Calculated properties

| Compound | Space group | System | experiment | Functional | Remark | Result |
|---|---|---|---|---|---|---|
| SnSi$_{6}$Ge$_{7}$ | Cm, no. 8 | Li$_\text{i}^{0}$, 42-atom cell, from the pure elements | - | r2SCAN meta-GGA | doubtful: it includes the strain energy of another functional's geometry | formation energy 0.2 eV |
| YLuO$_{3}$(11-20) | P-3m1, no. 164 | 3.6 Å film | - | PET-OMAD-S (machine-learned potential) | - | surface energy 1.1 J/m2 |
| HgGeBr$_{6}$ | - | 2D sheet | - | HSE06@PBE | - | calculated band gap 2.5 eV |
| cubic indium nitride(110) | - | 10.6 Å film | - | MS2 | - | ionization energy 5.2 eV |
| ordered Ge$_{0.5}$Si$_{0.5}$O$_{2}$(001) | P-42$_{1}$m, no. 113 | 16.7 Å film | - | DFT (PBE) | - | electron affinity 5.3 eV |
| rock-salt SnSe | Fm-3m | (001) surface, 12.0 Å film | SnSe (orthorhombic (GeS-type, Pnma)): electron affinity 4.03 eV ((100) face, photoemission plus optical absorption) | HSE06 hybrid DFT | - | electron affinity 3.4 eV |
| CaGe$_{2}$O$_{5}$ | P-1, no. 2 | - | - | HSE06@PBE | - | calculated band gap 4.5 eV |
| α-titanium(0001) | P6$_{3}$/mmc, no. 194 | 4.6 Å film | Ti (P63/mmc): mean surface energy 1.7 J/m² | MEAM (force field) | - | surface energy 2.0 J/m2 |
| Ag$_{2}$InSn | - | (010) surface slab, about 10 Å thick (on the ordered crystal's own axes), with Al for the outermost In | - | r2SCAN meta-GGA | - | work function 4.4 eV |
| aluminum nitride | - | N$_\text{Al}^{0}$ in a sheet, 32-atom cell | - | HSE03 | doubtful: differences from other cells or methods may come from unequal k-meshes, smearings or other settings | calculated widest gap near the Fermi level 1.738 eV; calculated gap between filled and empty levels 0.321 eV; net spin moment of the cell 2 μB; largest spin moment on one atom 0.477 μB |
| AlBN2 | P-6m2 | - | - | PET-MAD-S 1.6 (machine-learned potential) | doubtful: it includes the strain energy of another functional's geometry | energy of mixing from BN and AlN in the P-6m2 structure 721.4 meV/atom |
| RuNiSi2 | P21 | - | - | DFT (PBEsol) | - | volume 12 Å³/atom |
| wurtzite InP | P63mc | (10-10) surface, 7.2 Å film | - | DFT (PBEsol) | - | mean distance to the nearest neighbour 2.493 Å; distance between the film's outermost nuclei 5.369 Å; shortest distance between two atoms 2.455 Å |
| hexagonal HgO | P3121 | neutral Hg vacancy, 24-atom cell | - | r²SCAN+D3(BJ) | - | mean outward shift of the defect site's first shell of neighbours 0.539 Å; largest shift of a host atom 0.798 Å |
| Ti$_{3}$NbC$_{2}$ | Imm2, no. 44 | - | - | DFT (PBEsol) | - | formation energy -0.7 eV/atom |
| indium | Fm-3m, no. 225 | Cd$_\text{In}$, 1 in 27 | - | DFT-LDA | - | substitution energy 0.2 eV |
| Tl$_{3}$Al$_{3}$P$_{3}$SbAs$_{2}$ | P31m, no. 157 | v$_\text{Tl}^{0}$ (next to 3 P and 1 Sb), 36-atom cell, from the pure elements | - | DFT-LDA | doubtful: it includes the strain energy of another functional's geometry | formation energy 3.1 eV |
| gallium oxide(11-20) | R-3, no. 148 | 10.2 Å film | - | DFT (PBE) | - | mean distance to the nearest neighbour 1.855 Å; distance between the film's outermost nuclei 10.30 Å; shortest distance between two atoms 1.787 Å |
| IrSn$_{2}$ | Fm-3m, no. 225 | Al$_\text{Sn}$, 1 in 16 | - | DFT (PBE) | - | density of states within about 0.4 eV of the Fermi level 0.449 states/eV per atom |
| Ta$_{5}$NbC$_{6}$(100) | C2/m, no. 12 | 14.2 Å film | - | r2SCAN meta-GGA | - | work function 4.1 eV |
| schiavinatoite (BNbO$_{4}$) | - | (110) facet, 8.7 Å film | - | r2SCAN meta-GGA | - | ionization energy 8.2 eV |
| zinc-blende GaP | F-43m | neutral Ga-on-P antisite, 32-atom cell, P-rich | - | r2SCAN meta-GGA | - | formation energy 4.1 eV |
| WMo3Se2Te6 | P3m1 | Bi substituting for Mo (site 1 of 3), 1 in 9 | - | DFT (PBE) | doubtful: it includes the strain energy of another functional's geometry | substitution energy 2.8 eV |
| 3R-molybdenum disulfide | R3m, no. 160 | 2D sheet, 2 layers | - | non-SCC DFTB+LJ (tight binding) | - | mean electron effective mass 0.60 m_e |
| ZrRuSi | P-62m, no. 189 | - | - | DFT (PBE) | - | density of states within about 0.4 eV of the Fermi level 0.477 states/eV per atom |
| AlIn2GaO6 | R3 | - | - | HSE06@PBE | - | calculated band gap 3.8 eV |
| Hf4PtCd | C2/m | (100) surface, 11.3 Å film | - | DFT (PBEsol) | - | surface energy 2.7 J/m2 |
| ordered Hg$_{0.5}$Mg$_{0.5}$Te | R3m, no. 160 | - | - | SevenNet-0+D3(BJ) (machine-learned potential) | - | formation energy -0.4 eV/atom |
| TiSnS$_{2}$Se$_{2}$ | P2/m, no. 10 | 2D sheet, 1 layer | - | DFT-LDA | - | work function 6.1 eV |
| Ti$_{2}$CN | R-3m, no. 166 | - | - | DFT (PBEsol) | - | density of states within about 0.2 eV of the Fermi level 0.325 states/eV per atom; mean Fermi velocity 6.091 10⁵ m/s |
| ZrSnS$_{2}$Se$_{2}$ | Pm, no. 6 | 2D sheet, 1 layer | - | PBE+D3(BJ) | doubtful | work function 6.0 eV |
| GaAl$_{2}$N$_{3}$ | P3m1, no. 156 | v$_\text{Al}^{0}$ (site 1 of 4), 48-atom cell, from the pure elements | - | DFT (PBEsol) | doubtful: it includes the strain energy of another functional's geometry | formation energy 9.1 eV |